Relaxed structures from a DFT study of Cu on Nb's site in Nb2O5 (C2/c)

They can include metastable forms and reference structures, such as a clean host or a free molecule. Learned potentials proposed many of the starting structures, and made any amorphous part.

A periodic cell (CuNb19O50, charge -3, net moment 1 μB), relaxed in HSE06 with forces of up to 0.23 eV/Å left:
70
Lattice="6.3972 -7.3394 0.0298 -7.8231 -2.4465 5.3619 -4.9713 -7.3394 -5.4214" pbc="T T T"
Nb -0.62 -13.541 -4.082
O -5.399 -6.859 -4.065
Nb -3.539 -11.11 -4.019
Cu -3.484 -6.152 -3.931
O -1.732 -15.042 -3.383
O -1.746 -10.129 -3.415
O 2.117 -11.852 -2.806
O -4.248 -9.52 -2.831
O -0.718 -12.499 -2.577
O -7.115 -10.055 -2.615
O -0.747 -7.594 -2.591
O -3.225 -11.884 -2.054
O -3.246 -6.982 -2.06
O 3.165 -9.404 -2.003
O -6.059 -12.763 -1.378
Nb -1.502 -11.066 -1.419
Nb 2.094 -10.942 -1.35
O 0.303 -10.323 -1.362
Nb -7.815 -8.524 -1.405
Nb -4.209 -8.505 -1.382
O -6.025 -7.891 -1.369
Nb -1.473 -6.057 -1.41
Nb 2.14 -6.07 -1.316
O 0.35 -5.452 -1.348
Nb -4.338 -13.632 -1.202
O -8.799 -11.938 -0.764
O -2.381 -14.333 -0.676
O -2.462 -9.433 -0.713
O 3.949 -6.999 -0.672
O -2.456 -4.544 -0.706
O -4.904 -14.971 -0.183
O -4.933 -10.023 -0.125
O 1.464 -7.615 -0.124
O -4.951 -5.125 -0.129
O 1.455 -2.731 -0.078
O -7.851 -14.434 0.069
O -1.449 -11.939 0.129
O -7.805 -9.514 0.067
O -1.477 -7.062 0.07
O -1.464 -2.175 0.101
O -10.224 -10.257 0.537
O -3.948 -12.564 0.679
O -3.955 -7.64 0.672
O 2.386 -5.234 0.655
O -3.945 -2.755 0.721
O -6.75 -11.661 1.273
Nb -8.627 -11.025 1.28
Nb -4.998 -11.041 1.333
O -0.361 -9.212 1.341
Nb -2.156 -8.607 1.285
O -6.743 -6.771 1.327
Nb -8.56 -6.148 1.31
O -0.387 -4.338 1.322
Nb -2.178 -3.696 1.32
Nb 1.447 -8.55 1.402
Nb -4.973 -6.114 1.355
O -3.149 -10.097 1.993
O -9.447 -7.622 2.01
O -3.145 -5.228 1.99
O -5.655 -9.524 2.563
O 0.757 -7.096 2.58
O -5.616 -4.66 2.609
O -2.161 -7.594 2.763
O -8.556 -5.12 2.785
O -4.662 -7.028 3.357
O -4.65 -2.127 3.38
Nb -2.879 -10.975 4.01
O -1.073 -10.339 4.026
Nb -2.844 -6.089 4.014
Nb -5.683 -3.615 4.113

A periodic cell (CuNb19O50, charge -4), relaxed in HSE06 with forces of up to 0.13 eV/Å left:
70
Lattice="6.3972 -7.3394 0.0298 -7.8231 -2.4465 5.3619 -4.9713 -7.3394 -5.4214" pbc="T T T"
Nb -0.623 -13.538 -4.093
Nb -3.54 -11.093 -4.017
O -5.463 -6.947 -4.041
Cu -3.53 -6.179 -3.995
O -1.739 -15.046 -3.369
O -1.72 -10.114 -3.434
O 2.12 -11.861 -2.818
O -4.23 -9.505 -2.836
O -0.705 -12.5 -2.569
O -7.111 -10.047 -2.608
O -0.754 -7.593 -2.581
O -3.199 -11.827 -2.096
O 3.17 -9.413 -2.009
O -3.227 -7.03 -1.878
O -6.074 -12.711 -1.402
Nb -1.477 -11.062 -1.429
Nb 2.11 -10.977 -1.353
O 0.326 -10.318 -1.364
Nb -7.82 -8.506 -1.411
Nb -1.496 -6.087 -1.392
Nb -4.213 -8.526 -1.349
O -6.037 -7.885 -1.344
Nb 2.13 -6.065 -1.312
O 0.35 -5.466 -1.337
Nb -4.35 -13.615 -1.235
O -8.794 -11.938 -0.776
O -2.395 -14.326 -0.68
O -2.447 -9.441 -0.683
O 3.949 -7 -0.676
O -2.449 -4.547 -0.696
O -4.966 -14.97 -0.364
O -4.933 -10.041 -0.11
O 1.476 -7.63 -0.141
O -4.943 -5.139 -0.127
O 1.458 -2.715 -0.089
O -7.834 -14.433 0.072
O -1.441 -11.936 0.116
O -7.807 -9.508 0.062
O -1.433 -7.053 0.123
O -1.466 -2.182 0.097
O -10.222 -10.26 0.522
O 2.371 -5.225 0.643
O -3.965 -12.581 0.665
O -3.957 -7.655 0.713
O -3.937 -2.754 0.731
O -6.749 -11.666 1.271
Nb -8.638 -11.005 1.267
Nb -2.153 -8.607 1.293
O -6.745 -6.772 1.323
Nb -8.584 -6.156 1.307
O -0.385 -4.319 1.323
Nb -2.194 -3.687 1.326
Nb -5.004 -11.055 1.357
O -0.358 -9.225 1.356
Nb 1.444 -8.534 1.408
Nb -4.983 -6.12 1.373
O -3.145 -10.099 2.002
O -9.402 -7.61 2.046
O -3.137 -5.227 1.993
O 0.779 -7.041 2.506
O -5.66 -9.528 2.562
O -5.613 -4.659 2.601
O -2.154 -7.596 2.779
O -8.558 -5.103 2.773
O -4.668 -7.024 3.359
O -4.662 -2.118 3.377
Nb -2.878 -10.975 4.008
O -1.074 -10.338 4.025
Nb -2.835 -6.089 4.01
Nb -5.68 -3.612 4.12

A periodic cell (CuNb19O50), relaxed in HSE06 with forces of up to 0.42 eV/Å left:
70
Lattice="6.3972 -7.3394 0.0298 -7.8231 -2.4465 5.3619 -4.9713 -7.3394 -5.4214" pbc="T T T"
O 1.463 -13.821 -4.527
Nb -0.661 -13.396 -4.123
Nb -3.506 -10.974 -4.093
O -5.61 -7.44 -3.903
Cu -3.292 -6.032 -3.854
O -1.772 -14.944 -3.377
O -1.693 -10.086 -3.399
O 2.27 -12.01 -2.874
O -4.163 -9.532 -2.812
O -0.646 -12.47 -2.621
O -7.111 -9.99 -2.648
O -0.725 -7.588 -2.557
O -3.169 -11.842 -2.126
O 3.172 -9.466 -2.042
O -3.187 -7.047 -1.846
Nb -4.113 -13.261 -1.421
Nb 2.238 -11.033 -1.375
Nb -1.351 -10.891 -1.393
O 0.437 -10.352 -1.355
Nb -7.802 -8.492 -1.446
O -5.977 -12.845 -1.306
Nb -4.211 -8.513 -1.331
O -6.03 -7.867 -1.328
Nb -1.406 -6.114 -1.326
Nb 2.182 -6.055 -1.339
O 0.39 -5.43 -1.343
O -8.82 -11.839 -0.761
O -2.594 -14.375 -0.677
O -2.374 -9.437 -0.681
O 3.991 -6.98 -0.688
O -2.42 -4.557 -0.702
O -4.895 -5.157 -0.154
O -4.891 -10.069 -0.144
O 1.487 -7.564 -0.121
O 1.484 -2.641 -0.139
O -1.49 -11.992 0.013
O -7.813 -9.465 0.041
O -1.444 -2.219 0.022
O -7.878 -14.319 0.076
O -1.4 -7.041 0.186
O -4.017 -12.651 0.628
O -10.292 -10.01 0.601
O -3.92 -2.752 0.635
O -3.929 -7.668 0.718
O 2.475 -5.2 0.701
O -6.783 -11.6 1.27
Nb -5.005 -11.058 1.333
Nb -8.64 -10.924 1.259
O -6.738 -6.754 1.285
Nb -8.549 -6.159 1.265
Nb -4.94 -6.129 1.346
O -0.327 -4.293 1.346
Nb -2.131 -3.665 1.298
O -0.319 -9.194 1.353
Nb -2.124 -8.59 1.368
Nb 1.496 -8.554 1.359
O -3.142 -10.119 1.984
O -9.478 -7.684 1.984
O -3.109 -5.191 1.994
O -5.628 -9.516 2.554
O 0.722 -7.064 2.644
O -5.614 -4.603 2.555
O -8.556 -5.132 2.715
O -2.151 -7.592 2.845
O -4.639 -2.083 3.332
O -4.64 -6.97 3.362
Nb -2.86 -10.96 3.965
O -1.07 -10.318 3.976
Nb -2.84 -6.013 3.997
Nb -5.658 -3.561 4.018

A periodic cell (CuNb19O50), relaxed in HSE06 with forces of up to 0.34 eV/Å left:
70
Lattice="6.3972 -7.3394 0.0298 -7.8231 -2.4465 5.3619 -4.9713 -7.3394 -5.4214" pbc="T T T"
O 1.301 -13.817 -4.408
Nb -0.79 -13.386 -4.137
Nb -3.537 -10.95 -4.078
Cu -3.218 -6.079 -3.862
O -5.65 -7.485 -3.835
O -1.827 -14.945 -3.364
O -1.693 -10.1 -3.409
O 2.269 -11.972 -2.87
O -4.158 -9.516 -2.821
O -0.665 -12.487 -2.627
O -7.107 -9.978 -2.646
O -0.729 -7.586 -2.576
O -3.175 -11.838 -2.126
O 3.187 -9.449 -2.058
O -3.187 -7.035 -1.865
Nb -4.103 -13.264 -1.418
Nb 2.244 -11.028 -1.391
Nb -1.341 -10.883 -1.398
O 0.436 -10.331 -1.365
Nb -7.804 -8.501 -1.437
O -6.02 -7.856 -1.351
Nb 2.18 -6.07 -1.37
O -5.967 -12.859 -1.279
Nb -4.205 -8.508 -1.315
Nb -1.399 -6.105 -1.334
O 0.4 -5.432 -1.336
O -8.802 -11.852 -0.78
O -2.589 -14.381 -0.671
O -2.368 -9.427 -0.689
O 3.985 -6.985 -0.695
O -2.404 -4.543 -0.7
O -4.884 -5.146 -0.156
O 1.478 -2.67 -0.152
O -4.875 -10.06 -0.149
O 1.484 -7.573 -0.133
O -1.467 -11.985 0.001
O -7.793 -9.464 0.046
O -1.443 -2.184 0.042
O -7.905 -14.325 0.071
O -1.389 -7.034 0.178
O -3.992 -12.645 0.632
O -10.255 -10.091 0.563
O -3.922 -7.663 0.699
O 2.458 -5.214 0.711
O -3.918 -2.742 0.663
O -6.763 -11.626 1.247
Nb -5.005 -11.072 1.327
Nb -8.638 -10.945 1.251
O -6.719 -6.754 1.273
Nb -8.531 -6.146 1.276
Nb -4.938 -6.12 1.341
Nb -2.153 -3.657 1.297
O -0.329 -9.212 1.356
Nb -2.125 -8.588 1.359
Nb 1.479 -8.555 1.355
O -0.34 -4.283 1.351
O -3.132 -10.105 1.987
O -9.409 -7.644 1.998
O -3.101 -5.192 1.998
O -5.645 -9.521 2.523
O -5.611 -4.606 2.548
O 0.702 -7.068 2.652
O -8.518 -5.096 2.721
O -2.144 -7.592 2.839
O -4.643 -6.987 3.348
O -4.642 -2.084 3.342
Nb -2.844 -10.96 3.953
O -1.058 -10.299 4.029
Nb -2.825 -6.025 3.997
Nb -5.643 -3.567 4.021

A periodic cell (CuNb19O50, charge +1, net moment 3 μB), relaxed in HSE06 with forces of up to 0.84 eV/Å left:
70
Lattice="6.3972 -7.3394 0.0298 -7.8231 -2.4465 5.3619 -4.9713 -7.3394 -5.4214" pbc="T T T"
O 1.308 -13.975 -4.452
Nb -1.094 -13.327 -4.128
Nb -3.655 -10.82 -4.005
Cu -3.173 -6.219 -3.679
O -1.716 -14.985 -3.398
O -1.729 -10.103 -3.377
O -4.253 -9.397 -2.863
O 2.274 -12.075 -2.811
O -0.725 -12.5 -2.603
O -7.133 -10.018 -2.595
O -0.719 -7.603 -2.537
O -3.25 -11.81 -2.105
O 3.171 -9.475 -2.052
O -3.173 -7.041 -1.842
Nb -4.107 -13.286 -1.417
Nb 2.233 -11.056 -1.378
Nb -1.353 -10.899 -1.382
O 0.432 -10.352 -1.36
Nb -7.81 -8.534 -1.408
O -6.017 -7.832 -1.394
Nb 2.169 -6.121 -1.415
O -5.977 -12.945 -1.262
Nb -4.244 -8.483 -1.254
Nb -1.367 -6.097 -1.278
O 0.407 -5.436 -1.313
O -8.811 -11.89 -0.751
O -2.588 -14.396 -0.675
O -2.396 -9.442 -0.688
O 3.954 -6.984 -0.674
O -2.403 -4.551 -0.67
O -4.9 -10.08 -0.168
O 1.49 -7.593 -0.118
O -4.893 -5.163 -0.13
O 1.447 -2.666 -0.145
O -1.488 -11.996 0.02
O -5.874 -15.74 0.105
O -7.938 -14.401 0.1
O -7.787 -9.473 0.077
O -1.457 -2.153 0.098
O -1.39 -7.055 0.211
O -4.003 -12.675 0.629
O -10.244 -10.13 0.62
O -3.934 -7.686 0.703
O 2.315 -5.186 0.749
O -3.936 -2.772 0.678
O -6.758 -11.671 1.256
Nb -4.999 -11.109 1.308
Nb -8.619 -10.982 1.306
O -0.342 -9.253 1.341
O -6.723 -6.774 1.288
Nb -8.539 -6.16 1.291
Nb -2.207 -3.676 1.332
Nb -2.16 -8.617 1.365
Nb 1.424 -8.597 1.359
Nb -4.959 -6.125 1.366
O -0.387 -4.29 1.376
O -3.171 -10.125 1.985
O -9.382 -7.66 2.033
O -3.116 -5.223 2.034
O -5.682 -9.546 2.481
O 0.766 -7.08 2.619
O -5.611 -4.618 2.56
O -8.551 -5.12 2.74
O -2.165 -7.633 2.849
O -4.657 -7.02 3.363
O -4.652 -2.081 3.357
Nb -2.873 -10.992 3.982
O -1.063 -10.371 3.999
Nb -2.847 -6.068 4.032
Nb -5.64 -3.594 4.036

A periodic cell (CuNb19O50, charge +3, net moment 3 μB), relaxed in HSE06 with forces of up to 0.61 eV/Å left:
70
Lattice="6.3972 -7.3394 0.0298 -7.8231 -2.4465 5.3619 -4.9713 -7.3394 -5.4214" pbc="T T T"
O 1.15 -13.773 -4.47
Nb -1.07 -13.49 -4.039
Nb -3.599 -10.852 -4.009
Cu -3.263 -6.156 -3.698
O -1.695 -10.119 -3.38
O -1.743 -15.063 -3.304
O -4.222 -9.433 -2.876
O 2.265 -12.021 -2.818
O -0.724 -12.533 -2.6
O -7.133 -10.058 -2.577
O -0.708 -7.629 -2.516
O -3.233 -11.853 -2.121
O 3.222 -9.463 -1.991
O -3.202 -7.06 -1.819
Nb -4.112 -13.307 -1.416
Nb 2.23 -11.043 -1.363
Nb -1.348 -10.929 -1.354
Nb -7.837 -8.579 -1.36
Nb 2.198 -6.092 -1.39
O -6.011 -12.916 -1.308
O 0.422 -10.35 -1.335
Nb -4.222 -8.505 -1.275
O -6.059 -7.924 -1.345
Nb -1.363 -6.089 -1.293
O 0.419 -5.444 -1.301
O -2.601 -14.431 -0.677
O -8.771 -11.949 -0.725
O -2.426 -9.477 -0.681
O 3.988 -6.966 -0.665
O -2.386 -4.541 -0.664
O -4.9 -5.193 -0.165
O -4.921 -10.121 -0.149
O 1.532 -7.563 -0.063
O 1.497 -2.582 -0.11
O -1.483 -12.026 0.038
O -6.53 -15.215 0.079
O -7.656 -14.491 0.101
O -7.958 -9.562 0.137
O -1.396 -7.072 0.198
O -1.389 -2.077 0.151
O -3.994 -12.689 0.633
O -10.306 -10.041 0.627
O -3.948 -7.716 0.702
O 2.48 -5.154 0.71
O -3.918 -2.769 0.679
Nb -2.105 -3.526 1.239
Nb -4.905 -11.088 1.34
O -0.356 -9.3 1.318
Nb -2.143 -8.593 1.331
O -6.759 -6.843 1.253
Nb -8.57 -6.176 1.32
Nb -5.023 -6.189 1.297
O -0.333 -4.295 1.335
O -6.7 -11.748 1.38
Nb -8.442 -11.082 1.384
Nb 1.39 -8.627 1.362
O -3.169 -10.144 1.996
O -3.077 -5.205 1.973
O -9.41 -7.678 2.057
O -5.659 -9.537 2.518
O -5.63 -4.66 2.498
O 0.753 -7.108 2.629
O -2.144 -7.644 2.833
O -8.527 -5.126 2.762
O -4.601 -6.99 3.351
O -4.661 -2.142 3.36
Nb -2.842 -5.884 3.704
Nb -2.86 -10.948 3.957
O -1.06 -10.314 3.968
Nb -5.689 -3.645 3.955

A periodic cell (CuNb19O50, charge +3, net moment 1 μB), relaxed in DD-RSH-CAM with forces of up to 0.53 eV/Å left:
70
Lattice="6.3972 -7.3394 0.0298 -7.8231 -2.4465 5.3619 -4.9713 -7.3394 -5.4214" pbc="T T T"
O 1.146 -13.733 -4.459
Nb -1.093 -13.483 -4.048
Nb -3.596 -10.829 -3.994
Cu -3.265 -6.141 -3.674
O -1.693 -10.103 -3.373
O -1.749 -15.045 -3.286
O -4.205 -9.435 -2.857
O 2.255 -11.999 -2.792
O -0.738 -12.521 -2.626
O -7.149 -10.044 -2.596
O -0.732 -7.616 -2.551
O -3.237 -11.859 -2.136
O 3.225 -9.471 -1.995
O -3.206 -7.065 -1.822
Nb -4.103 -13.308 -1.421
Nb -1.351 -10.935 -1.364
Nb -7.84 -8.59 -1.37
Nb 2.199 -6.099 -1.385
O -6.006 -12.954 -1.307
Nb 2.229 -11.042 -1.347
O 0.416 -10.382 -1.322
Nb -4.214 -8.508 -1.256
O -6.057 -7.968 -1.329
Nb -1.371 -6.096 -1.299
O 0.418 -5.487 -1.303
O -2.607 -14.438 -0.675
O -8.758 -11.974 -0.735
O -2.425 -9.482 -0.678
O 3.992 -6.975 -0.656
O -2.386 -4.551 -0.653
O -4.895 -10.12 -0.128
O -4.884 -5.183 -0.139
O 1.517 -2.572 -0.094
O -1.502 -12.037 0.005
O 1.554 -7.551 -0.034
O -6.55 -15.195 0.096
O -7.669 -14.51 0.081
O -7.974 -9.576 0.112
O -1.406 -2.091 0.127
O -1.412 -7.082 0.177
O -3.992 -12.684 0.623
O -10.304 -10.076 0.595
O -3.947 -7.715 0.69
O 2.482 -5.141 0.704
O -3.914 -2.754 0.687
Nb -2.109 -3.524 1.235
Nb -4.889 -11.085 1.348
O -0.353 -9.26 1.318
Nb -2.14 -8.588 1.324
O -6.76 -6.804 1.251
Nb -8.58 -6.174 1.312
Nb -5.021 -6.188 1.305
O -0.333 -4.249 1.335
O -6.69 -11.702 1.38
Nb -8.436 -11.078 1.37
Nb 1.397 -8.618 1.373
O -3.167 -10.131 2.007
O -3.063 -5.203 1.985
O -9.412 -7.662 2.064
O -5.64 -9.548 2.543
O -5.603 -4.684 2.514
O 0.764 -7.107 2.64
O -8.541 -5.114 2.733
O -2.155 -7.646 2.817
O -4.601 -7.005 3.342
O -4.673 -2.154 3.356
Nb -2.837 -5.899 3.698
Nb -2.865 -10.954 3.952
O -1.059 -10.351 3.965
Nb -5.689 -3.659 3.954

A periodic cell (CuNb19O50, charge +2, net moment 2 μB), relaxed in DD-RSH-CAM with forces of up to 0.27 eV/Å left:
70
Lattice="6.3972 -7.3394 0.0298 -7.8231 -2.4465 5.3619 -4.9713 -7.3394 -5.4214" pbc="T T T"
O -4.769 -6.704 -4.653
Nb -1.183 -13.289 -4.144
Nb -3.676 -10.767 -3.986
O -5.55 -7.21 -3.938
Cu -3.088 -5.979 -3.775
O -1.709 -10.049 -3.39
O -1.762 -14.955 -3.339
O 2.256 -11.981 -2.866
O -4.241 -9.372 -2.848
O -0.778 -12.454 -2.643
O -7.159 -9.991 -2.621
O -0.719 -7.591 -2.59
O -3.265 -11.787 -2.141
O 3.216 -9.472 -2.041
O -3.19 -7.022 -1.878
Nb -4.096 -13.269 -1.432
Nb 2.247 -11.037 -1.4
Nb -1.343 -10.884 -1.409
O 0.432 -10.365 -1.364
Nb -7.822 -8.527 -1.426
Nb 2.173 -6.122 -1.445
O -6.044 -7.914 -1.314
Nb -1.367 -6.091 -1.316
O 0.409 -5.469 -1.33
O -5.969 -12.994 -1.243
Nb -4.193 -8.445 -1.245
O -2.59 -14.401 -0.681
O -8.791 -11.949 -0.738
O -2.406 -9.432 -0.702
O 3.945 -6.984 -0.664
O -2.401 -4.551 -0.689
O -4.877 -10.094 -0.175
O -4.851 -5.159 -0.153
O 1.526 -7.548 -0.086
O 1.485 -2.504 -0.072
O -1.484 -11.988 -0.026
O -7.859 -14.515 0.103
O -7.946 -9.53 0.063
O -1.444 -2.139 0.072
O -1.401 -7.062 0.166
O -3.959 -12.645 0.611
O -10.199 -9.992 0.551
O -3.918 -7.686 0.674
O 2.29 -5.102 0.707
O -3.92 -2.74 0.669
O -6.682 -11.688 1.317
Nb -8.425 -11.057 1.321
Nb -4.867 -11.067 1.297
O -0.326 -9.22 1.327
Nb -2.113 -8.582 1.334
O -6.682 -6.732 1.28
Nb -8.471 -6.105 1.278
Nb -4.901 -6.118 1.332
O -0.392 -4.218 1.344
Nb -2.226 -3.657 1.319
Nb 1.443 -8.571 1.362
O -3.167 -10.1 1.963
O -3.111 -5.205 2.034
O -9.322 -7.587 2.061
O -5.666 -9.549 2.47
O -5.616 -4.633 2.499
O 0.765 -7.066 2.626
O -8.512 -5.06 2.702
O -2.163 -7.614 2.81
O -4.669 -2.107 3.332
O -4.637 -7.03 3.354
Nb -5.651 -3.632 3.945
Nb -2.869 -10.978 3.978
O -1.048 -10.35 3.971
Nb -2.836 -6.128 4.057

A periodic cell (CuNb19O50, charge +1, net moment 1 μB), relaxed in DD-RSH-CAM with forces of up to 0.18 eV/Å left:
70
Lattice="6.3972 -7.3394 0.0298 -7.8231 -2.4465 5.3619 -4.9713 -7.3394 -5.4214" pbc="T T T"
O -4.748 -6.691 -4.676
Nb -1.167 -13.289 -4.139
Nb -3.677 -10.773 -3.988
O -5.536 -7.23 -3.993
Cu -3.025 -6.09 -3.815
O -1.761 -14.945 -3.376
O -1.719 -10.072 -3.381
O 2.288 -12.036 -2.874
O -4.229 -9.376 -2.843
O -0.769 -12.468 -2.63
O -7.135 -9.976 -2.636
O -0.747 -7.577 -2.589
O -3.259 -11.797 -2.129
O 3.189 -9.481 -2.073
O -3.181 -7.018 -1.854
Nb -4.088 -13.271 -1.419
Nb 2.252 -11.069 -1.425
Nb -1.342 -10.874 -1.413
O 0.442 -10.383 -1.381
Nb -7.803 -8.527 -1.423
O -6.012 -7.855 -1.364
Nb 2.169 -6.123 -1.43
Nb -1.374 -6.099 -1.301
O 0.408 -5.471 -1.33
O -5.965 -12.986 -1.239
Nb -4.214 -8.435 -1.235
O -2.588 -14.394 -0.667
O -8.782 -11.959 -0.737
O -2.381 -9.424 -0.694
O 3.938 -6.991 -0.675
O -2.405 -4.547 -0.691
O -4.867 -10.062 -0.161
O 1.51 -7.559 -0.091
O -4.852 -5.141 -0.127
O 1.449 -2.607 -0.117
O -1.488 -11.982 -0.029
O -7.773 -9.484 0.039
O -1.465 -2.15 0.044
O -7.844 -14.523 0.104
O -1.394 -7.047 0.182
O -10.182 -10.097 0.536
O -3.979 -12.639 0.615
O -3.92 -7.662 0.69
O 2.295 -5.119 0.711
O -3.927 -2.738 0.676
O -6.745 -11.633 1.245
Nb -4.976 -11.084 1.292
Nb -8.591 -10.982 1.273
O -0.335 -9.211 1.335
Nb -2.143 -8.593 1.346
O -6.687 -6.703 1.291
Nb -8.49 -6.101 1.268
Nb -2.223 -3.653 1.316
Nb 1.436 -8.578 1.364
Nb -4.915 -6.076 1.376
O -0.4 -4.226 1.356
O -3.166 -10.089 1.979
O -9.314 -7.592 2.047
O -3.093 -5.201 2.045
O -5.672 -9.551 2.482
O 0.768 -7.07 2.639
O -5.571 -4.616 2.58
O -8.525 -5.055 2.699
O -2.158 -7.612 2.82
O -4.643 -2.087 3.339
O -4.633 -7.037 3.366
Nb -2.876 -10.975 3.953
O -1.054 -10.349 3.992
Nb -5.643 -3.58 4.046
Nb -2.826 -6.125 4.063

A periodic cell (CuNb19O50, net moment 2 μB), relaxed in DD-RSH-CAM with forces of up to 0.26 eV/Å left:
70
Lattice="6.3972 -7.3394 0.0298 -7.8231 -2.4465 5.3619 -4.9713 -7.3394 -5.4214" pbc="T T T"
O 1.258 -13.795 -4.345
Nb -0.818 -13.382 -4.145
Nb -3.544 -10.936 -4.065
O -5.678 -7.479 -3.843
Cu -3.201 -6.116 -3.84
O -1.836 -14.939 -3.354
O -1.688 -10.09 -3.401
O 2.275 -11.973 -2.841
O -4.149 -9.511 -2.809
O -7.121 -9.969 -2.659
O -0.691 -12.482 -2.647
O -0.751 -7.571 -2.606
O -3.187 -11.839 -2.134
O 3.19 -9.455 -2.067
O -3.193 -7.043 -1.875
Nb -4.097 -13.263 -1.42
Nb 2.253 -11.032 -1.385
Nb -1.341 -10.886 -1.405
O 0.433 -10.363 -1.361
Nb -7.808 -8.511 -1.444
O -6.018 -7.893 -1.354
Nb 2.192 -6.079 -1.366
O -5.96 -12.897 -1.276
Nb -4.2 -8.51 -1.307
Nb -1.395 -6.104 -1.343
O 0.405 -5.47 -1.335
O -8.79 -11.872 -0.774
O -2.593 -14.381 -0.671
O -2.364 -9.433 -0.686
O 3.987 -6.997 -0.689
O -2.4 -4.552 -0.699
O -4.855 -10.054 -0.131
O 1.503 -7.569 -0.113
O -4.868 -5.133 -0.132
O 1.496 -2.67 -0.134
O -7.912 -14.35 0.046
O -1.483 -11.991 -0.025
O -7.811 -9.471 0.026
O -1.457 -2.189 0.022
O -1.4 -7.041 0.149
O -10.244 -10.112 0.547
O -3.989 -12.632 0.622
O -3.92 -7.652 0.689
O 2.454 -5.204 0.706
O -3.916 -2.729 0.67
Nb -8.63 -10.956 1.245
O -6.753 -11.591 1.252
Nb -4.993 -11.064 1.333
Nb -2.134 -8.578 1.346
O -6.716 -6.714 1.269
Nb -8.533 -6.138 1.268
Nb -4.934 -6.108 1.349
O -0.345 -4.242 1.346
Nb -2.167 -3.645 1.292
O -0.335 -9.172 1.357
Nb 1.477 -8.548 1.366
O -3.129 -10.089 1.994
O -9.395 -7.622 2.002
O -3.093 -5.179 2.001
O -5.628 -9.53 2.542
O -5.586 -4.62 2.571
O 0.718 -7.063 2.659
O -8.534 -5.082 2.696
O -2.155 -7.575 2.81
O -4.641 -7.003 3.341
O -4.646 -2.092 3.344
Nb -2.843 -10.968 3.948
O -1.051 -10.337 4.04
Nb -2.82 -6.04 3.993
Nb -5.635 -3.579 4.034

A periodic cell (CuNb19O50, charge -1, net moment 1 μB), relaxed in DD-RSH-CAM with forces of up to 0.50 eV/Å left:
70
Lattice="6.3972 -7.3394 0.0298 -7.8231 -2.4465 5.3619 -4.9713 -7.3394 -5.4214" pbc="T T T"
O 1.298 -13.786 -4.507
Nb -0.628 -13.427 -4.137
Nb -3.49 -10.989 -4.104
Cu -3.313 -6.091 -3.851
O -5.718 -7.441 -3.785
O -1.704 -10.081 -3.418
O -1.816 -14.96 -3.318
O 2.247 -11.936 -2.805
O -4.156 -9.529 -2.809
O -0.684 -12.445 -2.655
O -7.111 -9.985 -2.648
O -0.755 -7.567 -2.609
O -3.189 -11.84 -2.137
O 3.188 -9.437 -2.047
O -3.196 -7.044 -1.879
Nb -7.794 -8.498 -1.454
Nb -4.097 -13.249 -1.41
Nb -1.336 -10.912 -1.421
Nb -1.411 -6.106 -1.357
O -5.964 -12.878 -1.296
Nb 2.245 -11.006 -1.349
O 0.425 -10.345 -1.335
Nb -4.197 -8.529 -1.338
O -6.029 -7.919 -1.275
Nb 2.188 -6.061 -1.327
O 0.394 -5.471 -1.347
O -8.788 -11.877 -0.781
O -2.59 -14.377 -0.663
O -2.375 -9.441 -0.697
O 3.984 -6.994 -0.675
O -2.408 -4.556 -0.695
O 1.491 -2.676 -0.152
O -4.857 -10.058 -0.12
O 1.506 -7.559 -0.096
O -4.878 -5.131 -0.125
O -7.884 -14.329 0.049
O -1.495 -11.991 -0.019
O -7.838 -9.481 0.02
O -1.451 -2.217 0.006
O -1.407 -7.046 0.134
O -10.259 -10.127 0.535
O -4.005 -12.636 0.628
O -3.918 -7.648 0.698
O 2.452 -5.19 0.67
O -3.907 -2.72 0.681
Nb -8.644 -10.934 1.228
O -6.757 -11.578 1.26
Nb -4.999 -11.047 1.349
Nb -2.123 -8.582 1.336
O -6.729 -6.715 1.283
Nb -8.553 -6.153 1.272
Nb -4.938 -6.119 1.348
O -0.328 -4.254 1.343
Nb -2.132 -3.654 1.301
O -0.322 -9.154 1.36
Nb 1.507 -8.533 1.39
O -3.123 -10.09 1.995
O -9.443 -7.635 1.997
O -3.085 -5.184 1.989
O -5.615 -9.523 2.573
O -5.575 -4.631 2.566
O 0.719 -7.064 2.678
O -8.563 -5.098 2.695
O -2.148 -7.579 2.804
O -4.633 -6.996 3.344
O -4.653 -2.1 3.347
Nb -2.847 -10.955 3.964
O -1.048 -10.36 3.981
Nb -2.827 -6.042 3.985
Nb -5.64 -3.584 4.029
